First-principles data

When RuCoCuAl3 (No. 38) (under uniaxial strain of +2.4% in the [100] direction) is calculated with PBE, the density of states within about 0.2 eV of the Fermi level is 0.455 states/eV per atom, the spin polarisation near the Fermi level is -13.90 %, the largest spin moment on one atom is 0.511 μB, the energy relative to the unstrained cell is 3.113 meV/atom and the uniaxial stress, positive in tension is 3.356 GPa.
When NaAsTe2 (No. 127) (P = 4.5 GPa) is calculated with PET-OMat-S (machine-learned potential), the volume is 24.1 Å³ per atom.
When TiVO4 (No. 65) is calculated with PBE, the formation energy is -2.66 eV per atom.
When GaAlN2 (No. 156) is calculated with PBE, the lattice constant a is 3.172 Å, the lattice constant c is 5.143 Å, the density is 4.623 g/cm³, the mean distance to the nearest neighbour is 1.922 Å, the shortest distance from Ga to its first shell of neighbours is 1.951 Å and the longest distance from Ga to its first shell of neighbours is 1.984 Å.
We ran SevenNet-0 (machine-learned potential) on Cs2IBr (No. 225) (-0.8% biaxial strain parallel to (001)) (remark: without LO-TO splitting) and found that its highest zone-center phonon frequency is 56 cm⁻¹.
We ran MACE-MPA-0 (machine-learned potential) on HfMoN2 (No. 164) and found that its volume is 11.3 Å³ per atom.
In experiments on WSSe (alloy, P63/mmc), the optical gap is 1.77 eV (1 layer, micro-photoluminescence peak). We ran LDA on WSSe (No. 156) and found that its calculated smallest direct gap is 1.367 eV.
When ScZn3C2 (No. 191) (with the lattice vectors of LaZn3C2) is calculated with PBE, the mean distance to the nearest neighbour is 2.419 Å and the mean distance from the Sc site to its 20 nearest neighbours is 3.176 Å.
We ran SevenNet-l3i5+D3(BJ) (machine-learned potential) on Sr2HfTiO6 (No. 87) (-1.5% biaxial strain parallel to (001)) and found that its energy relative to the unstrained cell is 5.389 meV/atom and its mean in-plane stress, positive in tension is -4.496 GPa.
We ran PBE on WMo7N8 (No. 10) (-0.5% biaxial strain parallel to (100)) and found that its lattice constant a is 4.975 Å, its lattice constant b is 2.843 Å, its lattice constant c is 11.35 Å, its density is 10.01 g/cm³, its mean distance to the nearest neighbour is 2.169 Å and its shortest distance from Mo to its first shell of neighbours is 2.166 Å.
When TiW (No. 65) (under uniaxial strain of +3.6% in the [001] direction) is calculated with PBEsol+SOC, the density of states within about 0.2 eV of the Fermi level is 1.481 states/eV per atom and the mean Fermi velocity is 3.664 10⁵ m/s.
We ran PBE on AuPd3 (No. 221) (with the lattice vectors of AuCu3) and found that its mean Fermi velocity is 3.310 10⁵ m/s.